| formula | space group | case | method | remark | result | measured |
|---|---|---|---|---|---|---|
| NaLiPd3O4 | Imm2 | - | DFT (PBEsol) | - | polycrystalline transverse sound velocity 2.125 km/s; Debye temperature from elastic constants 312.7 K | - |
| AlAgBa | P4/nmm | - | HSE06 hybrid DFT | - | lowest zone-center optical phonon frequency (negative if imaginary) 33.16 1/cm | - |
| InSc2N3 | I4/mmm | under 20 GPa pressure | r2SCAN meta-GGA | - | unit-cell edge length a 3.136 Å; length of lattice vector c 13.36 Å; density 6.234 g/cc; average nearest-neighbour interatomic distance 2.181 Å; shortest N–X distance (X in the first shell) 2.163 Å; d_max from N to its first coordination shell 2.282 Å | - |
| Hg3S2Se | Cmc2_1 | - | DFT (PBEsol) | - | bulk elastic modulus 57 GPa | - |
| SnPtPd2 | P4/mmm | under biaxial strain of -1.5% in the (001) plane | HISS | - | V/N 15.7 Å³ per atom | - |
| magnesium germanium nitride | P3m1 | uniaxial strain ∥ [0001]: -3%, transverse dimensions constant | HSE06 hybrid DFT | - | calculated bandgap energy 1.57 eV | MgGeN2 (Pna21): band gap 4.28 eV (film, optical transmittance) |
| ScPdCuGe2 | I-4m2 | - | HSE03 | - | D(E) averaged from about 0.2 eV below to about 0.2 eV above E_F 0.294 states/eV per atom | - |
| Ir3V | Pm-3m | - | HSE06 hybrid DFT | - | lowest zone-center optical phonon frequency (negative if imaginary) 118.0 1/cm | - |
| CuAu3Hf2 | P4mm | - | HSE06 hybrid DFT | - | D(E) averaged from about 0.2 eV below to about 0.2 eV above E_F 0.330 states/eV per atom | - |
| caesium hexafluorohafnate | Fm-3m | - | DD-r²SCANH | - | calculated bandgap energy 12.95 eV | - |
| TaCs3S2Se2 | Fmm2 | under biaxial strain of -2% in the (001) plane | r2SCAN meta-GGA | - | V/N 38.4 Å³ per atom | - |
| Ga2PdHf | P4/mmm | - | SevenNet-0 (machine-learned potential) | - | lowest zone-center optical phonon frequency (negative if imaginary) 66.94 1/cm | - |
| AlCuAgPt | P4_2/mmc | - | HSE06 hybrid DFT | - | E_f -0.42 eV/atom | - |
| VCaO2 | R-3m | - | DFT (PBEsol) | not the ground state; without LO-TO splitting | maximum zone-center phonon frequency (no LO-TO splitting) 457 1/cm | - |
| Ge2SSe | R-3m | - | DFT-LDA | - | V/N 19.8 Å³ per atom | - |
| bismuth copper oxytelluride | P4/nmm | - | DFT-LDA | - | calculated bandgap energy 0.00 eV | band gap 0.4 eV (approximate value) |